Calculated properties

According to MACE-MPA-0 (machine-learned potential), trigonal InGaAlP3 (No. 156) (P3m1-ordered, unlike-pair fraction 17%) has a V/N of 22.7 Å^3/atom.
At the DFT-PBE level, monoclinic NbCrP8 (No. 5) shows a DOS within ~0.2 eV of EF of 0.276 states/eV per atom.
At the DFT-PBEsol level, orthorhombic CsRbIn2BrCl5 (No. 44) shows a V/N of 32.8 Å^3/atom.
According to DFT (r2SCAN), rock-salt InTe ((001) in-plane biaxial strain of +1%) (remark: without LO-TO splitting) has a maximum zone-center phonon frequency (no LO-TO splitting) of 95 cm⁻¹.
At the DFT-PBEsol level, trigonal RbAu3Se2 (No. 164) shows a V/N of 28.0 Å^3/atom. In experiments on it, the volume is 28.17 Å³/atom (diffraction).
According to DFT (r2SCAN), Sn7Ge3Si6 (Pm) (+1.5% biaxial strain in the (010) plane) has a V/N of 27.3 Å^3/atom.
According to GFN1-xTB (tight binding), rhombohedral GaAl3P3As (No. 160) (uniaxial strain ε = +1% along [0001]) has an E_strained − E_unstrained of 0.787 meV per atom and a uniaxial stress (tension positive) of 1.144 GPa.
According to rSCAN, BaCuF4 (Cmc21) (+3% biaxial strain in the (001) plane, other dimensions held) (remark: doubtful: so small a gap may close between the k-points) has a calculated energy gap of 0.06 eV.
At the HSEsol level, rhombohedral Li7NbO6 (No. 146) shows a calculated energy gap of 5.23 eV.
At the DFT-PBEsol level, BaY2Zr (P-6m2) (-1% uniaxial strain along [1-100]) shows a cell length a of 3.508 Å, a unit-cell parameter c of 11.81 Å, a mass density of 5.319 g cm⁻³, a mean nearest-neighbour (NN) spacing of 3.320 Å, a shortest Ba–neighbor distance in the first coordination shell of 3.508 Å and a longest Ba bond length in the first coordination shell of 3.930 Å.
According to PBE+D3(BJ), hexagonal Na2MgSn (No. 194) (remark: doubtful: the cell isn't fully relaxed; without LO-TO splitting) has a maximum zone-center phonon frequency (no LO-TO splitting) of 379 cm⁻¹.
According to r2SCAN+rVV10, hexagonal Sb4GeTe7 (No. 164) has a formation energy from the elements of -0.12 eV atom⁻¹. Measurements on it find a formation enthalpy of -135.32 kJ/mol, or -0.11687 eV/atom (layered tetradymite-like, 298 K, silver-saturated, extrapolated from 455-505 K, EMF of galvanic cells).
According to RPBE, rhombohedral Au4SnSb (No. 146) (under an applied pressure of 8 GPa) has a DOS within ~0.2 eV of EF of 0.353 states/eV per atom.
At the DFT-PBEsol level, rhombohedral Al2PAs (No. 160) (uniaxial strain ε = -1.5% along [0001]) shows a cell length a of 3.955 Å, a unit-cell parameter c of 19.03 Å, a mass density of 3.091 g cm⁻³, a mean nearest-neighbour (NN) spacing of 2.383 Å, a shortest As–neighbor distance in the first coordination shell of 2.430 Å and a longest As bond length in the first coordination shell of 2.438 Å.
At the HSE06@PBE level, orthorhombic SnSiO4 (No. 65) (-4.5% (100) biaxial strain, out-of-plane dimension fixed) shows a calculated smallest valence-to-conduction band gap at the same k-point of 5.168 eV.
According to MACE-MPA-0 (machine-learned potential), Y2GaSn2As (Amm2) (-1.6% uniaxial strain along [100]) has an E_strained − E_unstrained of 1.619 meV per atom and a uniaxial stress (tension positive) of -1.376 GPa.
According to PW91, Hf2CN (C2/m) (R-3m order) (remark: doubtful: it includes the strain energy of another functional's geometry) has an energy difference ΔE with respect to the C2/m ordered configuration of -7.513 meV per atom.
According to rev-vdW-DF2, tetragonal Hf2SeSF4 (No. 123) has a V/N of 20.9 Å^3/atom.
At the DFT-PBEsol level, Heusler FeCo2In (No. 225) (under an applied pressure of 3 GPa) shows a net spin moment of 1.27 μB/atom.
At the LDA+SOC level, an atomically thin sheet of TaS2 (+1% in-plane biaxial strain) shows a DOS within ~0.2 eV of EF of 0.721 states/eV per atom.
At the DFT (r2SCAN) level, monoclinic CuIn2Al3O8 (No. 8) ((001) in-plane biaxial strain of +1.6%) shows a net spin moment of 0.01 μB/atom.
According to MACE-MPA-0 (machine-learned potential), Cu3In2ScO6 (P-3m1) has a V/N of 13.9 Å^3/atom.
At the DFT-PBE level, CdP2 (I4122) shows a formation energy from the elements of -0.13 eV atom⁻¹.
According to GFN1-xTB (tight binding), B8 BeSe has an incompressibility of 100 GPa. Measurements on BeSe (zincblende, F-43m) find a bulk modulus of 92 GPa.
According to DFT-PBEsol, monoclinic CdZn3O4 (No. 8) (remark: doubtful: the gap is so narrow that the bands may be inverted) has a me* of 0.07 m₀.
According to PET-OMat-S (machine-learned potential), rhombohedral ZrSi5N8 (No. 166) has a V/N of 9.4 Å^3/atom.
According to DFT (r2SCAN), monoclinic GeSi3O8 (No. 5) ((001) in-plane biaxial strain of +2%) has a calculated energy gap of 5.49 eV.
According to PET-OMat-S (machine-learned potential), cubic CsCr2O6 (No. 227) (remark: without LO-TO splitting) has a maximum zone-center phonon frequency (no LO-TO splitting) of 520 cm⁻¹.
According to Buckingham (force field), rutile (TiO2) (uniaxial strain ε = +1% along [001]) has a V/N of 10.2 Å^3/atom. Experimentally, unstrained TiO2 (P42/mnm) has a volume of 10.41 Å³/atom (diffraction).
According to HSE06@PBE, trigonal WMoS4 (No. 164) ((0001) in-plane biaxial strain of +0.5%) has a calculated energy gap of 1.27 eV. Experiment gives unstrained WMoS4 (alloy, P63/mmc) a band gap of 1.4 eV (photoluminescence at ambient conditions).
According to DFT (r2SCAN), an atomically thin sheet of Ti3SnS8 has an EA of 6.37 eV.
According to GFN1-xTB (tight binding), orthorhombic SnGe (No. 25) (uniaxial strain ε = -1% along [010]) has an E_strained − E_unstrained of 0.406 meV per atom and a uniaxial stress (tension positive) of -0.546 GPa.